First-principles data

compound & space group & theory & remark & result & measured \\
\hline
Mg5Se4S & #119 & HSEsol & - & magnetic moment 0.00 Bohr magnetons per atom & - \\
Al4GaCuSe8 & #111 & r2SCAN & with a line 81% as strong at 275 cm⁻¹ & frequency of the most intense infrared-active mode 360 1/cm & - \\
Cd2SiTe4 & #82 & vdW-DF3-opt2 & - & calculated VBM–CBM gap 0.91 eV & - \\
HfTe4 & #11 & r2SCAN & - & ΔEf -0.58 eV per atom & - \\
Y2Ni4GaSi3 & P-4m2 & r2SCAN & - & atomic volume 15.0 Å3/atom & - \\
SrSHBr & #186 & r2SCAN+rVV10 & - & calculated direct gap Eg^dir 4.49 eV & - \\
AlInPd2 & #123 & PBEsol & - & G-modulus 47 GPa; Young's modulus E 127 GPa & - \\
Bi4Hf5 & #193 & r2SCAN+rVV10 & - & G-modulus 37 GPa; Young's modulus E 98 GPa & - \\
SnCa2O4 & #55 & a photodiode's simulation (drift-diffusion, with HSE06's gap and AMSET on r2SCAN's bands) & - & PD bandwidth 1.31 GHz; bandwidth × quantum efficiency 0.81 GHz; saturation photocurrent density 625.7 A/cm²; quantum efficiency η at λ = 266 nm 62 % & - \\
InSc2S & #194 & r2SCAN & - & atomic volume 20.9 Å3/atom & - \\
Pd3C & R-3c & r2SCAN & - & ΔEf 0.17 eV per atom & - \\
Ni6Si2B & #189 & r2SCAN & - & ρ_calc 7.73 g/cm³; decomposition energy (negative if stable) -16 meV/atom; cohesive energy (E_coh) 5.29 eV per atom; total density of states (TDOS) at EF 0.41 per eV per atom & - \\
Ga4GeBi2Te (2 1 3) & #121 & r2SCAN+rVV10 & - & surface formation energy 0.66 J/m2 & - \\
NiBi2O6 & #136 & HSE06 & - & calculated direct gap Eg^dir 0.78 eV; ρ_calc 8.49 g/cm³ & - \\
TaTiSbO6 & #9 & r2SCANh, of the electrons alone, at long wavelengths & - & Δn 0.126; refractive index 2.294 & - \\
GaTaRh2 (1 1 0) & #139 & r2SCAN & - & surface formation energy 2.47 J/m2 & - \\
BeZn3Te4 & #121 & G0W0 from r2SCAN (with r2SCAN's spin-orbit coupling added) & - & calculated min. direct gap (G0W0, incl. SOC) 2.82 eV; calculated difference between the direct and fundamental band gaps (G0W0+SOC) 0.00 eV & - \\
GaZnAgS3 & #4 & r2SCAN+rVV10 & - & magnetic moment 0.00 Bohr magnetons per atom & - \\
Sc10Ge3Te3 & #189 & r2SCAN, with independent particles & - & thin-film extinction coefficient (k) at λ = 365 nm 2.12; optical constant n of the film at a wavelength of 365 nm 2.41 & - \\
LaKSe2 & #166 & Boltzmann equation in r2SCAN & - & relative coherence contribution to the lattice thermal conductivity at 300 K (BTE, r2SCAN) 1.80 %; κL,max/κL,min at 300 K (r2SCAN, BTE) 3.08; κ_lat along the lowest-conductivity axis (T = 300 K, BTE, r²SCAN) 1.68 W m-1 K-1; mean phonon Γ/ω (r2SCAN, 300 K) 1.3 %; Tr(κL)/3 (r2SCAN, T = 300 K) 4.01 W m-1 K-1 & - \\
LiHf3Se6 & P-3m1 & r2SCAN+rVV10 & - & magnetic moment 0.00 Bohr magnetons per atom & - \\
rhombohedral LaAlO3 & R-3c & HSE06 & - & calculated direct gap Eg^dir 5.52 eV; calculated band gap with SOC 5.48 eV; ρ_calc 6.55 g/cm³; decomposition energy (negative if stable) -44 meV/atom & band gap = 5.6 eV (single crystal, optical measurement), band gap = 5.6 eV (perovskite), density = 6.51 g/cm³ (pseudocubic perovskite, single crystal, 298 K) \\
CdHg2TeSe2 & #119 & HSEsol & - & magnetic moment 0.00 Bohr magnetons per atom & - \\
CaLa2CoO6 & P21/c & r2SCAN+U & - & ΔEf -2.87 eV per atom & - \\